Simulation summary

We ran HSE06 on orthorhombic Zn2BaAs2 and found that its cell volume per atom is 23.4 Å³ per atom. Experimentally, it has a volume of 23.19 Å³/atom (diffraction).
When La3Se4 (I-43d) is calculated with HSEsol, the cell volume per atom is 25.7 Å³ per atom. Experiment gives it a volume of 26.56 Å³/atom (diffraction).
When YAH (AlYO3) is calculated with PBE, the E_f is -3.23 eV/atom. In experiments on AlYO3 (perovskite, Pnma), the formation enthalpy is -1813.4 kJ/mol (298 K).
When InBr (Cmcm) is calculated with vdW-DF2, the E_f is -0.91 eV/atom. As measured, it has a formation enthalpy of -0.9007 eV/atom (298 K).
We ran DD-RSH-CAM with spin-orbit coupling on FeSi-type OsSi (P2_13, No. 198) (at the r2SCAN geometry) and found that its calculated direct band gap is 0.58 eV. When OsSi (P213) is measured, the band gap is 0.34 eV (direct).
When monoclinic WO2 is calculated with r²SCAN+U, the a-axis length is 5.622 angstrom, the lattice parameter b is 4.896 angstrom, the unit-cell edge length c is 5.686 angstrom and the angle β between lattice vectors a and c is 118.90 °. As measured, it has a = 4.86, c = 2.77 Å (distorted rutile, rutile-type subcell of distorted form, on the paper's own axes).
We ran r²SCAN+rVV10 on L12 AuCu3 and found that its C33 is 213 GPa, its C44 is 80.0 GPa and its C66 is 80.0 GPa. In the lab, AuCu3 (Pm-3m) shows a C44 of 68 GPa (L1_2, single crystal, 298 K).
When Ga3Nd3Ge2O10S3 (P-62c, No. 190) is calculated with r2SCAN, the cell volume per atom is 15.4 Å³ per atom.
When cubic Mo4GaS8 is calculated with r2SCAN, the E_f is -0.93 eV/atom.
We ran revPBE on β-FeB and found that its total magnetic moment per atom is 0.60 μ_B/atom. Experiment gives it a saturation moment per atom of 0.56 μB (FeB type, bulk magnetic measurements).
When sulvanite-type NbCu3S4 is calculated with RPBE, the calculated energy band gap is 1.67 eV.
We ran revPBE+D3 on Na3Li(SO4)2·6H2O (R3c, No. 161) and found that its a-axis length is 8.439 angstrom and its unit-cell edge length c is 30.243 angstrom. In the lab, Na3Li(SO4)2·6H2O (R3c) shows a = 8.44, c = 30.19 Å.
We ran vdW-DF-cx on half-Heusler SnPtHf and found that its a-axis length is 6.315 angstrom. In the lab, it shows a = 6.31 Å (diffraction).
When monoclinic NiP2 (C2/c) is calculated with B3LYP, the calculated direct band gap is 2.13 eV. Experiment gives NiP2 (C2/c) a band gap of 0.5 eV (monoclinic, polycrystal, thermal gap, extrapolated to 0 K, resistivity versus temperature).
When cobalt phosphide (CoP3) (Im-3, No. 204) is calculated with r²SCAN+D4, the bulk modulus B is 163 GPa. Experiment gives CoP3 (Im-3) a bulk modulus of 152 GPa (skutterudite).
When inverse spinel In2MgS4 (Imma, No. 74) is calculated with SCAN, the cell volume per atom is 22.1 Å³ per atom. In the lab, In2MgS4 (Fd-3m) shows a volume of 21.80 Å³/atom (diffraction).